Crystal	Symmetry	Theory	Remark	Cell volume per atom [Å3/atom]	measured
CoFe	P6̄m2	MEAM (force field)	not the ground state	11.4	CoFe (Pm-3m): volume = 11.66 Å³/atom (diffraction)
cubic SnO₂	Pa3̄	rigid-ion Morse (force field)	-	11.1	SnO2 (P42/mnm): volume = 11.92 Å³/atom (diffraction)
ordered Zn₀.₅Cd₀.₅O	P4/mmm	PBEsol+D3(BJ)	-	11.4	-
AlIn₃Sb₂Bi₂	Fmm2	PBE+D3(BJ)	-	27.8	-
V2WO8	P2	DFT (LDA)	-	12.4	-
Na₂Sn₅Bi	I4/mmm	WC	-	26.9	-
CsCl-type ZrRu	-	DFT-PBEsol	-	16.9	volume = 17.21 Å³/atom (diffraction)
CuAl₄	Immm	PET-MAD-S 1.6 (machine-learned potential)	-	14.8	-
Ga₄AlP₄Sb	Cm	GFN1-xTB (tight binding)	-	23.2	-
B32 LiZn	-	DFT (LDA)	-	13.0	volume = 15.14 Å³/atom (diffraction)
Ca₃As₂O₈	R3̄m	PBEsol+D3(BJ)	-	12.2	-
CdMgSSe	P3m1	DFT-PBEsol	-	25.4	-